According to HSE06+D3(BJ), neutral V_Cl (3-fold site) in AgCl6Na (space group P-1, #2) (supercell of 32 atoms) has a calculated width of the largest electronic gap close to E_F of 2.069 eV, a calculated occupied-unoccupied gap of 1.349 eV, a total spin moment per cell of 1 μ_B and a max. atomic spin moment m_s of 0.352 μ_B.
At the r2SCAN level, Cu2NiZn3 (space group P4/mmm, #123) shows a length of lattice vector a of 2.665 Å, a lattice constant c of 10.33 Å, a ρ of 8.645 g/cc, an average distance from each atom to its closest neighbor of 2.537 Å and a closest atom–atom distance of 2.494 Å.
According to vdW-DF-C09, a (001)-oriented surface of Co2Ni8Pt (space group C2/m, #12) (film 16.1 angstroms in thickness) (remark: doubtful: it includes the strain energy of another functional's geometry) has a surface energy γ of 3.52 J m-2.
According to PBEsol, alpha-Al8Cr5 (space group R3m, #160) has an average DOS within approximately ±0.4 eV of the Fermi level of 0.841 states/eV per atom, a spin polarisation near the Fermi level of 0.07 % and a max. atomic spin moment m_s of 0.812 μ_B.
According to HSE06, neutral Ga_In (5-fold site) in Ca2GaIn3Zn4 (space group P-4m2, #115) (30-atom cell, μ_i = μ_i(pure element)) (remark: doubtful: it includes the strain energy of another functional's geometry) has a ΔE_f of -0.30 eV.
In the lab, InTe (tetragonal TlSe-type, I4/mcm) shows a band gap of 0.4 eV (77 K, scanning tunnelling spectroscopy). At the PBEsol+D3(BJ) level, InTe (space group C2/m, #12) shows a calculated width of the largest electronic gap close to E_F of 0.796 eV and a calculated occupied-unoccupied gap of 0.796 eV.
According to PBEsol, InMn5Ti3 (space group Imm2, #44) has a ρ of 7.597 g/cc, an average distance from each atom to its closest neighbor of 2.438 Å, a length of lattice vector a of 2.903 Å, a cell length b of 8.793 Å, a lattice constant c of 9.131 Å and a mean interatomic distance between titanium and its 12 nearest neighbouring atoms of 2.709 Å.
At the PBEsol level, Mn_Nb (4-fold site) in Nb5Si3 (space group Fmmm, #69) (site fraction 1/20) shows a length of lattice vector a of 9.175 Å, a cell length b of 9.183 Å, a lattice constant c of 11.86 Å, a mean distance between the dopant and its 4 nearest neighbours of 2.454 Å and a ΔV_atom/V_atom of -1.306 %.
At the optPBE-vdW level, the (010) surface of ScMo5 (space group Cmmm) (9.6 Å film) (remark: doubtful: it includes the strain energy of another functional's geometry) shows a surface energy γ of 3.92 J m-2.
At the PBEsol level, a (100)-oriented surface of Au2EuGe2 (space group I4/mmm, #139) (film 6.6 angstroms in thickness) shows an average distance from each atom to its closest neighbor of 2.691 Å, an extent of the slab's atomic coordinates along the surface normal of 4.913 Å and a closest atom–atom distance of 2.530 Å.
According to PET-MAD-S 1.6+D3(BJ) (machine-learned potential), a neutral Te-on-S antisite in CaScCuS2Te (space group Cmcm) (36-atom cell, from the pure elements) has a ΔE_f of 1.35 eV.
According to r2SCAN+D3(BJ), a nanosheet of NdTe3 (space group Cmcm, #63) (thickness 1 layer) (remark: doubtful) has an average DOS within approximately ±0.2 eV of the Fermi level of 0.293 states/eV per atom.
At the PBEsol level, a (110)-oriented surface of CoFe2Pd3 (space group P4/mmm, #123) (film 11.2 angstroms in thickness) shows a surface energy γ of 2.18 J m-2.
According to PBEsol, In9Mg2Sn (space group P4/mmm, #123) has an average DOS within approximately ±0.4 eV of the Fermi level of 0.432 states/eV per atom.
At the r2SCAN+rVV10+SOC level, C7Nb2Ta4Ti (space group Cm, #8) shows an average DOS within approximately ±0.4 eV of the Fermi level of 0.334 states/eV per atom.
At the r2SCAN level, neutral V_Ti (13-fold site) in Al2PTi6 (space group P-62m, #189) (supercell of 54 atoms) shows an average DOS within approximately ±0.4 eV of the Fermi level of 0.870 states/eV per atom.
At the r2SCAN level, the (11-20) surface of PbCdSnS3 (space group P3m1) (8.1 Å film) shows a surface energy γ of 0.21 J m-2.
According to MS-PBEl, LaYP2 (space group R-3m) has an average DOS within approximately ±0.2 eV of the Fermi level of 0.063 states/eV per atom.
At the AM05 level, BaLa3 (space group R-3m, #166) shows a formation enthalpy of 0.07 eV per atom.
According to r2SCAN+D3(BJ), In_Mg (3-fold site) in Ca3Mg7Zn4 (space group C2/m, #12) (site fraction 1/21) has a substitution energy of -0.65 eV.
According to PBEsol, Mo_Fe in CsCl-type AlFe (site fraction 1/16) has an average DOS within approximately ±0.4 eV of the Fermi level of 1.198 states/eV per atom, a spin polarisation near the Fermi level of -49.67 %, a total spin moment per cell of 11.71 μ_B and a max. atomic spin moment m_s of 1.027 μ_B.
According to EAM (force field), a (100)-oriented surface of CoCu2Pt (space group I4/mmm, #139) (film 3.6 angstroms in thickness) has a surface energy γ of 2.33 J m-2.
At the TM level, As2CuZr6 (space group P-62m, #189) shows an average DOS within approximately ±0.2 eV of the Fermi level of 0.904 states/eV per atom.
According to PBEsol, MgHfAs2 (space group R3m) has an average DOS within approximately ±0.4 eV of the Fermi level of 0.256 states/eV per atom.